Computed values

When Ta2Nb3VN6 (space group P-6m2, No. 187) is calculated with optPBE-vdW, the ΔEf is -1.2 eV atom⁻¹.

We ran r2SCAN+D3(BJ) on hafnium diselenide (space group R-3m, No. 166) and found that its V/N is 26 Å³ per atom.

When TiCuPtAl (space group F-43m, No. 216) is calculated with SCAN (remark: doubtful: it includes the strain energy of another functional's geometry), the ΔEf is -0.9 eV atom⁻¹.

We ran r2SCAN on Cu2CaGeSe4 (space group I-42m, No. 121) and found that its conduction-band effective mass is 0.18 m_e.

When LaAuInGa2 (space group Imm2) is calculated with PBEsol+D3, the V/N is 21 Å³ per atom.

We ran LDA on Heusler LuCu2In and found that its ΔEf is -0.3 eV atom⁻¹.

We ran evGW@r2SCAN on Rb2AlGaSiGe (space group Cm, No. 8) and found that its computed band-gap energy is 0.4 eV.

We ran PBEsol+D3(BJ) on fluorite-type strontium chloride (space group Fm-3m, No. 225) (-1.6% strain applied along the [110] axis) and found that its E_strained − E_unstrained is 0.809 meV atom⁻¹ and its uniaxial stress (tension positive) is -0.553 GPa.

We ran HSE06 on AgNiTe2 (space group R-3m, No. 166) and found that its near-Fermi-level density of states (DOS, window half-width ≈ 0.2 eV) is 0.484 states/eV per atom and its average Fermi velocity is 6.341 10⁵ m/s.

When Ti3Mo2Al (space group P4/mmm) is calculated with PET-OMat-S (machine-learned potential), the ΔEf is -0.2 eV atom⁻¹.

When SnPb3Se3Te (space group R3m, No. 160) is calculated with DD-RSH-CAM, the computed minimum vertical band gap is 1.451 eV.

When Ta2TiSi2C5 (space group P3m1, No. 156) is calculated with OFR2, the ΔEf is -0.1 eV atom⁻¹.

When TaNi6Ga (space group P4/mmm, No. 123) is calculated with MS0, the computed band-gap energy is 0.0 eV.

We ran PET-OMat-S (machine-learned potential) on Ta3TiRh4 (space group I4/mmm, No. 139) and found that its isotropic shear modulus μ (Hill approximation) is 60.62 GPa, its modulus of elasticity (Hill average) is 166.4 GPa, its elastic constant C11 is 306.7 GPa, its elastic constant C12 is 148.1 GPa, its elastic constant C13 is 182.7 GPa and its elastic constant C33 is 326.2 GPa.

When Hf2RuPd (space group Fm-3m, No. 225) is calculated with PET-OMat-S (machine-learned potential), the min. optical phonon freq. at Γ (imag. as negative) is 103.6 cm⁻¹.

When chalcostibite copper antimony disulfide (space group Pnma, No. 62) (biaxially strained by -1.6% in the (001) plane) is calculated with HSE06, the computed band-gap energy is 1.8 eV. In experiments on CuSbS2 (Pnma), the optical gap is 1.4 eV (taken as an indirect edge, at an unstated temperature, by diffuse reflectance, on a powder).

We ran optB86b-vdW on MnIn (space group P6/mmm, No. 191) (+2% strain applied along the [11-20] axis) and found that its near-Fermi-level density of states (DOS, window half-width ≈ 0.2 eV) is 1.234 states/eV per atom, its spin polarization near the Fermi level is -54.06 % and its largest single-site spin moment (m_max) is 3.176 Bohr magnetons.

We ran HSE06 on InAl2PAs2 (space group I-4m2, No. 119) (-3% strain applied along the [110] axis) and found that its computed band-gap energy is 1.8 eV.

We ran mBEEF on Ga3AlPSb3 (space group Cm, No. 8) (remark: doubtful: it includes the strain energy of another functional's geometry) and found that its ΔEf is -0.3 eV atom⁻¹.

When CaSc2AlO (space group P4/mmm, No. 123) is calculated with PBEsol, the compression modulus is 88 GPa.

We ran r2SCAN+rVV10 on NbZnI4 (space group C2/m) (on the lattice of NbCdI4) and found that its near-Fermi-level density of states (DOS, window half-width ≈ 0.2 eV) is 0.746 states/eV per atom.

We ran HSE06 on K6OTe2 (space group Fm-3m, No. 225) and found that its computed band-gap energy is 2.1 eV.

When Ti5Cr (space group P-1) is calculated with r2SCAN, the computed band-gap energy is 0.0 eV.

When InGaSbP (space group P4/nmm, No. 129) (lattice fixed to that of InGaSbAs) is calculated with HISS (remark: doubtful), the near-Fermi-level density of states (DOS, window half-width ≈ 0.2 eV) is 0.319 states/eV per atom.

We ran optB88-vdW on Zn4STe3 (space group P3m1, No. 156) and found that its ΔEf is -0.5 eV atom⁻¹.

When Zr5TiSn2 (space group I4/mmm, No. 139) is calculated with PBEsol, the V/N is 21 Å³ per atom.

We ran PBEsol on InGa3Al2P6 (space group C222, No. 21) and found that its compression modulus is 82 GPa.

When ZrTa2Ru3 (space group P4/mmm, No. 123) is calculated with OFR2 (remark: doubtful: it includes the strain energy of another functional's geometry), the ΔEf is -0.4 eV atom⁻¹.

When HfIr2Ga (space group I4/mmm, No. 139) is calculated with LDA, the near-Fermi-level density of states (DOS, window half-width ≈ 0.2 eV) is 0.226 states/eV per atom and the average Fermi velocity is 8.801 10⁵ m/s.

We ran GAM on WMoRu6 (space group P-6m2) and found that its near-Fermi-level density of states (DOS, window half-width ≈ 0.2 eV) is 1.109 states/eV per atom.

When Cs2KCo3Se6 (space group C2/m, No. 12) (biaxially strained by +2.4% in the (100) plane) is calculated with r2SCAN, the E_strained − E_unstrained is 6.938 meV atom⁻¹ and the average in-plane normal stress (+ tensile, − compressive) is 1.916 GPa.

When HfTeCl2 (space group R3m, No. 160) is calculated with PET-MAD-S 1.6 (machine-learned potential), the ΔEf is -1.1 eV atom⁻¹.